[DFT (PBEsol)] ordered EuS0.5Te0.5 (space group P4/mmm), ε_[100] = +2%, uniaxial: volume = 28.5 Å³/atom
[DFT (PBEsol)] CoCu (space group Pm-3m): volume = 10.9 Å³/atom
[DFT (r2SCAN)] FeRuCo16 (space group C2/m): volume = 11.1 Å³/atom
[SevenNet-l3i5+D3(BJ) (machine-learned potential)] Ca3GeO5 (space group P-43m), -1.5% biaxial strain in the (001) plane: volume = 14.2 Å³/atom
[PET-MAD-S 1.6 (machine-learned potential)] PbSiAs2 (space group I-42d): volume = 25.5 Å³/atom
[MACE-MPA-0 (machine-learned potential)] URh2Ge2 (space group I4/mmm), ε_[100] = +2.4%, uniaxial: volume = 17.9 Å³/atom
[DFT (PBEsol)] BaFePdP2 (space group F222): volume = 19.0 Å³/atom
[HSE12s] yttrium dicarbide (YC2) (space group C2/c): volume = 14.0 Å³/atom [experiment: YC2 (I4/mmm): volume = 13.95 Å³/atom (diffraction)]